Calculated properties

compound & space group & case & functional & remark & result & experiment \\
\hline
rhombohedral ordered Rb$_{2}$S$_{0.5}$Se$_{0.5}$ & R$\bar{3}$m & constrained to the Cs$_{4}$SSe lattice & DFT-PBEsol & - & theoretical band gap 1.65 eV & - \\
orthorhombic Mg1 O4 Sc2 & Cmce & - & DFT-HSE06 & - & electron effective mass 1.07 electron masses & - \\
tetragonal Hf2 Rh3 Sc1 & P4/mmm & - & HISS & - & lowest optical phonon at the zone centre (negative if imaginary) 61.51 cm⁻¹ & - \\
monoclinic Hg3 S1 Te2 & C2 & - & DFT-r2SCAN & - & formation energy -0.18 eV per atom & - \\
orthorhombic ordered In$_{0.2}$Ga$_{0.8}$P$_{0.6}$As$_{0.4}$ & Imm2 & - & r²SCAN+D4 & - & hole mass (harmonic mean over directions) 0.191 m_e & - \\
orthorhombic Fe1 Ni1 Si8 & Cmmm & - & DFT-HSE06 & without LO-TO splitting & highest zone-center phonon 485 cm⁻¹ & - \\
orthorhombic Hg1 S2 Te1 Zn2 & Imm2 & - & DFT-PBEsol & without LO-TO splitting & highest zone-center phonon 284 cm⁻¹ & - \\
orthorhombic Ga1 Ni1 Ru1 Si1 & Pmmm & constrained to the RuNiGaAl lattice & DFT-PBEsol & - & theoretical band gap 0.00 eV & - \\
SrAg2Al2 & I4/mmm & - & PET-MAD-S 1.6 (machine-learned potential) & - & volume 22.2 Å³ per atom & - \\
Ga2AlBP4 & R3m & -0.75% biaxial strain in the (11-20) plane & DFT-HSE06 & - & theoretical band gap 1.62 eV & - \\
HgTe & F-43m & -2.4% biaxial strain in the (001) plane & DFT-PBEsol & without LO-TO splitting & highest zone-center phonon 118 cm⁻¹ & HgTe (zinc blende, F-43m): highest zone-centre phonon 116 cm⁻¹ (film, 1.5 K, resonant Raman scattering) \\
SrCaNCl & P-6m2 & - & PET-MAD-S 1.6 (machine-learned potential) & - & lowest optical phonon at the zone centre (negative if imaginary) 51.65 cm⁻¹ & - \\
In2Al3P4Sb & R3m & +2% biaxial strain in the (11-20) plane, other dimensions held & DFT-HSE06 & - & lowest optical phonon at the zone centre (negative if imaginary) 45.14 cm⁻¹ & - \\
trigonal Mo1 Re1 S6 Ti1 & P3m1 & - & r²SCAN+D3(BJ) & - & volume 18.0 Å³ per atom & - \\
monoclinic O6 Pb2 Sb1 Y1 & C2/m & applied [001]–[010] shear of +4.5% & r²SCAN+SOC & - & energy relative to the unstrained cell 5.975 meV/atom; shear stress 2.974 GPa & - \\
CaLaRhCu & Amm2 & - & MACE-MPA-0 (machine-learned potential) & - & volume 23.9 Å³ per atom & - \\
Au2Cu2SnSb & I4mm & -2% biaxial strain in the (001) plane & DFT-r2SCAN & - & lowest optical phonon at the zone centre (negative if imaginary) 40.53 cm⁻¹ & - \\
tetragonal ordered Ga$_{0.5}$Al$_{0.5}$P & I$\bar{4}$2d & biaxially strained by -1.5% in the (001) plane & MACE-MPA-0 (machine-learned potential) & - & energy relative to the unstrained cell 3.489 meV/atom; mean in-plane stress, positive in tension -1.813 GPa & - \\
monoclinic Ga2 Na2 O1 Se3 & C2 & under uniaxial strain of +1% in the [010] direction & GLLB-SC & - & theoretical band gap 3.48 eV & - \\
CoPdAs & F-43m & on the lattice of RuPdAs & DFT-PBEsol & - & lowest optical phonon at the zone centre (negative if imaginary) 169.5 cm⁻¹ & - \\
CaLa2Zn & P4/mmm & - & DFT (LDA) & doubtful: it includes the strain energy of another functional's geometry & formation energy -0.10 eV per atom & - \\
tetragonal Ag2 Ru1 Sc3 & P4/mmm & - & DFT-HSE06 & doubtful: it includes the strain energy of another functional's geometry & formation energy -0.50 eV per atom & - \\
cubic Cu1 La2 Pd1 & Fm$\bar{3}$m & - & MACE-MPA-0 (machine-learned potential) & - & shear modulus (Hill average) 15.89 GPa; Young's modulus (Hill average) 43.43 GPa; elastic constant C11 78.80 GPa; elastic constant C12 41.79 GPa; elastic constant C44 14.36 GPa; Poisson's ratio (Hill average) 0.366 & - \\
rock salt LiBr & Fm$\bar{3}$m & - & DFT-PBEsol & - & theoretical band gap 4.99 eV & band gap 7.9 eV \\
Co2AgGa2 & P-3m1 & - & LAK & - & density of states within about 0.2 eV of the Fermi level 0.663 states/eV per atom; spin polarisation near the Fermi level -46.18 %; largest spin moment on one atom 1.671 μB & - \\
orthorhombic Hg1 Ti1 & Pmma & - & DFT-PBEsol & - & density of states within about 0.2 eV of the Fermi level 0.922 states/eV per atom; mean Fermi velocity 2.743 10⁵ m/s; spin polarisation near the Fermi level -16.46 %; largest spin moment on one atom 0.964 μB & - \\
rhombohedral Ca1 Cl1 Mg1 Sb1 & R$\bar{3}$m & - & PET-OMAD-S+D3(BJ) (machine-learned potential) & - & bulk modulus 46 GPa & - \\
tetragonal Mn4 Pd3 Pt1 & I4/mmm & under uniaxial strain of -2.4% in the [100] direction & DFT-HSE06 & - & density of states within about 0.4 eV of the Fermi level 0.257 states/eV per atom; largest spin moment on one atom 4.471 μB; energy relative to the unstrained cell 3.663 meV/atom; uniaxial stress, positive in tension -3.238 GPa & - \\
HfZr3O8 & Pmm2 & - & DFT-PBEsol & - & density 3.849 g/cm³; mean distance to the nearest neighbour 1.987 Å; lattice constant a 3.998 Å; lattice constant b 6.473 Å; lattice constant c 9.670 Å; mean distance from the Zr site to its 5 nearest neighbours 2.036 Å & - \\
RbLi2InCl6 & R-3 & - & DFT-PBEsol & - & shear modulus (Hill average) 8.34 GPa; Young's modulus (Hill average) 21.34 GPa; elastic constant C11 35.93 GPa; elastic constant C12 11.45 GPa; elastic constant C13 7.23 GPa; elastic constant C33 25.09 GPa & - \\
cubic B1 C4 Cu1 N4 & P$\bar{4}$3m & biaxially strained by +1.2% in the (111) plane & N12 & without LO-TO splitting & highest zone-center phonon 2361 cm⁻¹ & - \\
beta-AuSe & - & under uniaxial strain of +1.5% in the [001] direction & r²SCAN+D3(BJ) & - & density of states within about 0.2 eV of the Fermi level 0.054 states/eV per atom & - \\